Computed values

Na2YScSe4 (No. 10); DFT-PBEsol; mean high-frequency relative permittivity: 6.769; mean long-wavelength refractive index: 2.602
B3 beryllium telluride; PBEsol+U; mean high-frequency relative permittivity: 7.496; mean long-wavelength refractive index: 2.738; birefringence (ne − no): 0.000; vs experiment: electronic permittivity = 6.9, refractive index = 2.65 (at 589 nm)
ordered Mg0.2Cd0.4Zn0.4Te (No. 119); DFT-PBEsol (remark: doubtful); mean high-frequency relative permittivity: 8.174; mean long-wavelength refractive index: 2.859
ordered Sc0.4In0.2Al0.4N (No. 160); EV93; mean high-frequency relative permittivity: 8.054; mean long-wavelength refractive index: 2.838; birefringence (ne − no): -0.059
Sr2ScNbO6 (No. 148), in the Sr2ScBiO6 lattice; N12; mean high-frequency relative permittivity: 4.869; mean long-wavelength refractive index: 2.207; birefringence (ne − no): -0.018
zinc-blende ZnSe (F-43m), at 1 GPa; DFT-PBEsol (remark: doubtful); mean high-frequency relative permittivity: 7.396; mean long-wavelength refractive index: 2.720; vs experiment: ZnSe (F-43m) at ambient pressure: electronic permittivity = 5.7, refractive index = 2.62 (average index, visible)
As2OSe2 (No. 12); AK13; mean high-frequency relative permittivity: 7.830; mean long-wavelength refractive index: 2.798
Sn3GeS8 (P1); DFT-PBEsol; mean high-frequency relative permittivity: 6.212; mean long-wavelength refractive index: 2.492
Na2PbCl4 (No. 65); DFT (LDA); mean high-frequency relative permittivity: 3.160; mean long-wavelength refractive index: 1.778
SrAlSiP3 (P21); DFT-PBEsol; mean high-frequency relative permittivity: 9.305; mean long-wavelength refractive index: 3.050
YScSbAsO8 (I-4m2); DFT (LDA); mean high-frequency relative permittivity: 4.086; mean long-wavelength refractive index: 2.022; birefringence (ne − no): 0.131
Cd2BeSSe2 (No. 156); DFT-PBEsol (remark: doubtful); mean high-frequency relative permittivity: 6.864; mean long-wavelength refractive index: 2.620
Ba2Sr2Ti2Se5S3 (P1); DFT-PBEsol; mean high-frequency relative permittivity: 6.107; mean long-wavelength refractive index: 2.471
TiAuGa (No. 216); DFT-PBEsol (remark: doubtful); mean high-frequency relative permittivity: 24.65; mean long-wavelength refractive index: 4.964
YAlO3 (Imma); AM05; mean high-frequency relative permittivity: 4.263; mean long-wavelength refractive index: 2.065; vs experiment: YAlO3 (orthorhombic distorted perovskite (Pbnm), Pnma): electronic permittivity = 3.625 (single crystal, along b, 300 K, spectroscopic ellipsometry); YAlO3 (orthorhombic, Pnma): refractive index = 1.938 (single crystal, at 589 nm, birefringent)
Ca3PbF8 (Pm-3m); DFT-PBEsol; mean high-frequency relative permittivity: 2.610; mean long-wavelength refractive index: 1.616; birefringence (ne − no): 0.000
Sr6As3I2Cl (C2/m); DFT-PBEsol; mean high-frequency relative permittivity: 6.120; mean long-wavelength refractive index: 2.474
lutetium oxyselenide (No. 164); DFT-PBEsol; mean high-frequency relative permittivity: 5.861; mean long-wavelength refractive index: 2.421; birefringence (ne − no): -0.024
ordered InAl0.5Ga0.5O3 (No. 8); AK13; mean high-frequency relative permittivity: 3.310; mean long-wavelength refractive index: 1.819
ordered K0.25Rb0.75TlS (No. 156); DFT-PBEsol; mean high-frequency relative permittivity: 5.748; mean long-wavelength refractive index: 2.398
tetragonal double perovskite strontium zinc tungstate; HLE16; mean high-frequency relative permittivity: 4.102; mean long-wavelength refractive index: 2.025; birefringence (ne − no): 0.011
RaMgPH (P3m1), +1% biaxial strain in the (0001) plane, other dimensions held; AK13; mean high-frequency relative permittivity: 5.584; mean long-wavelength refractive index: 2.363; birefringence (ne − no): -0.077
CsRb2InBr4 (No. 10), uniaxial strain ∥ [010]: +3.6%; DFT-PBEsol; mean high-frequency relative permittivity: 3.155; mean long-wavelength refractive index: 1.776
Rb3LuCl6 (No. 148); r2SCAN+D4; mean high-frequency relative permittivity: 2.377; mean long-wavelength refractive index: 1.542; birefringence (ne − no): 0.005
SrBe2P2 (No. 139); DFT-PBEsol (remark: doubtful); mean high-frequency relative permittivity: 11.96; mean long-wavelength refractive index: 3.459
RbCsAg3AuAs2 (No. 8); DFT-PBEsol (remark: doubtful); mean high-frequency relative permittivity: 10.67; mean long-wavelength refractive index: 3.266
Li4CuNBrCl (Imm2), -1% biaxial strain in the (010) plane; DFT-PBEsol (remark: doubtful); mean high-frequency relative permittivity: 4.807; mean long-wavelength refractive index: 2.193
Mg2BN2Cl (No. 15); DFT (LDA); mean high-frequency relative permittivity: 3.388; mean long-wavelength refractive index: 1.841
NaHgSe (C2/m); DFT-PBEsol (remark: doubtful); mean high-frequency relative permittivity: 6.984; mean long-wavelength refractive index: 2.643
RbPbTlBr6 (P312); DFT (r2SCAN); mean high-frequency relative permittivity: 3.419; mean long-wavelength refractive index: 1.849
SnPbTi2O6 (No. 107); DFT (r2SCAN); mean high-frequency relative permittivity: 5.951; mean long-wavelength refractive index: 2.439
Cs2CaI4 (No. 139); DFT (LDA); mean high-frequency relative permittivity: 3.185; mean long-wavelength refractive index: 1.785; birefringence (ne − no): -0.013